Calculated properties

crystal, symmetry, system, functional, remark, volume [A^3/atom], expt.
CrNaN2, #122, under biaxial strain of +0.8% in the (001) plane, DFT (PBE), -, 13.6, -
SnGeSeTe, #160, under biaxial strain of +3% in the (0001) plane, MACE-MPA-0 (machine-learned potential), -, 28.9, -
Mo3Ti3C4Si2, #156, under biaxial strain of +0.8% in the (0001) plane, PET-OMAD-S (machine-learned potential), -, 11.8, -
Cd2STe, P3m1, +1.5% biaxial strain in the (0001) plane, MACE-MPA-0 (machine-learned potential), -, 32.0, -
BaAl2SnO6, R32, -, MACE-MPA-0+D3(BJ) (machine-learned potential), -, 11.4, -
BiCuH4, #65, at p = 4 GPa, r2SCAN+D3(BJ)-ATM, doubtful: it relaxed to a cell whose proportions differ from the given one's by over 8%, 10.5, -
CuPF4, #65, at p = 12 GPa, DFT (PBEsol), -, 11.2, -
In3Al3AsSb5, P3m1, -, rev-vdW-DF2, -, 32.2, -
GeSc2Se2Te2, Imm2, +0.5% uniaxial strain along [010], PET-OMAD-S (machine-learned potential), -, 25.5, -
Ni3PtGeSi3, #6, under biaxial strain of +2% in the (001) plane, DFT (PBEsol), -, 13.2, -
InAlAs2, F-43m, -, DFT (PBEsol), -, 25.5, -
Ge3Si5C4, #156, -, DFT (PBE), -, 14.6, -
3R-WS2, R3m, -1% uniaxial strain along [0001], PBE+D3(BJ), -, 17.2, unstrained WS2 (R3m): volume 17.74 Å³/atom (diffraction)
NbVO4, #65, -, DFT (PBEsol), -, 10.8, -
Pb2CaSrS6, #121, -, DFT (PBEsol), -, 26.7, -
LiBTe2, #160, -, DFT (r2SCAN), -, 23.6, -
AlIn4P5, #160, +1% [0001] uniaxial strain, GFN1-xTB (tight binding), -, 25.5, -
AlBNAs, #25, at p = 8 GPa, DFT (PBEsol), -, 11.5, -
Pt5Er, #191, -1.6% [11-20] uniaxial strain, DFT (PBEsol), -, 17.6, -
CdHgCu4Si2Se8, Pm, -, PET-OMat-S+D3(BJ) (machine-learned potential), -, 22.2, -
ZnMgO2, #166, -, DFT-LDA, -, 9.2, -
Si3CGe2, #8, under biaxial strain of -1% in the (010) plane, GFN1-xTB (tight binding), -, 18.3, -
CsCl-type PdMn, -, under biaxial strain of +1.5% in the (001) plane, SevenNet-l3i5 (machine-learned potential), -, 15.3, unstrained PdMn (Pm-3m): volume 15.63 Å³/atom (diffraction)
Ti8C5, #166, under biaxial strain of -0.75% in the (0001) plane, GFN1-xTB (tight binding), -, 11.8, -